{"formula": "RhYGe", "sg": "Pnma, No. 62", "case": "point defect Hᵢ⁰, 24-atom host supercell, chemical potentials taken from the elemental phases", "xc": "PET-OMAD-S (machine-learned potential)", "formation energy [eV]": -0.29}
{"formula": "MnLi₂SiO₄", "sg": "Pmn2₁, No. 31", "xc": "PBEsol+DMFT", "maximum dynamically screened moment of a d shell in the paramagnetic state [μB]": 4.838, "largest instantaneous d-shell moment m_inst [μB]": 4.854}
{"formula": "Ag₃Au₂", "sg": "Immm, No. 71", "case": "(001) facet, d_slab = 7.2 Å", "xc": "LDA", "workfunction [eV]": 4.60}
{"formula": "HgCd₂MgTe₄", "sg": "Pm, No. 6", "case": "point defect Mgᵢ⁰, 32-atom host supercell, chemical potentials taken from the elemental phases", "xc": "LAK", "remark": "doubtful: it includes the strain energy of another functional's geometry", "formation energy [eV]": -0.05}
{"formula": "HfSnGe2O8", "sg": "Cmmm", "xc": "SevenNet-0 (machine-learned potential)", "E_form [eV per atom]": -2.09}
{"formula": "Ni₂Co", "case": "(0001)-cut slab, ~12 Å thick ({111} of the parent cubic lattice)", "xc": "MVS", "density of states N(E) averaged over approximately E_F ± 0.2 eV [states/eV per atom]": 1.140, "spin polarization near the Fermi level [%]": -76.05, "maximum local spin moment [μB]": 1.925}
{"formula": "CuGaS2", "sg": "C2/m", "experiment": "CuGaS2 (I-42d): volume 18.72 Å³/atom (diffraction)", "xc": "SevenNet-0 (machine-learned potential)", "volume [A^3/atom]": 19.9}
{"formula": "La3Zn2", "sg": "I4/mmm", "case": "(110) surface, 7.9 Å film", "xc": "r2SCAN", "mean NN distance [Å]": 3.139, "distance between the top and bottom atomic planes of the slab [Å]": 5.616, "smallest interatomic separation [Å]": 3.071}
{"formula": "Rh₃Cr", "sg": "Pm3̄m, No. 221", "case": "point defect Fe(Rh), site fraction 1/24", "xc": "PBEsol", "remark": "doubtful: two programs disagree under PBEsol", "net spin magnetisation per cell [μB]": 8.016, "maximum local spin moment [μB]": 2.260}
{"formula": "BaSr3Ta4Ir4", "sg": "I4mm", "xc": "PET-MAD-S 1.6 (machine-learned potential)", "shear sound speed (polycrystalline) [km s⁻¹]": 1.780, "Debye temperature (elastic) [K]": 198.0}
{"formula": "AgBa₅", "sg": "P4/mmm, No. 123", "case": "(110) facet, d_slab = 11.7 Å", "xc": "HSE06", "workfunction [eV]": 2.30}
{"formula": "VTi₂WC₄", "sg": "R3̄m, No. 166", "case": "neutral vanadium antisite on the W site, supercell size: 32 atoms", "xc": "r2SCAN", "average outward displacement of the defect's nearest neighbors [Å]": -0.030, "max. displacement of host atoms [Å]": 0.032}